First-principles data

monoclinic Ba1 O3 Sb1 [C2/m, #12], +2.25% uniaxial strain along [001], other dimensions held
functional: PBEsol+D3
theoretical band gap: 0.74 eV
observed: unstrained Ba1 O3 Sb1 (breathing-distorted cubic perovskite, Fm-3m): smallest direct gap = 2.54 eV (powder, 300 K, diffuse reflectance spectroscopy)

trigonal S1 Sb1 [P-3m1, #164], +0.5% biaxial strain in the (0001) plane
functional: PBEsol+D3
remark: doubtful: it relaxed to a cell whose proportions differ from the given one's by over 8%
theoretical band gap: 0.00 eV

tetragonal Fe1 Si2 [P4/mmm, #123]
functional: HSE06
theoretical band gap: 0.00 eV
observed: Fe1 Si2 (orthorhombic β, Cmce): band gap = 0.85 eV (298 K, direct)

tetragonal C1 Co1 Sc1 [P42/mmc, #131], spins alternating (110) planes
functional: r²SCAN-L
theoretical band gap: 0.00 eV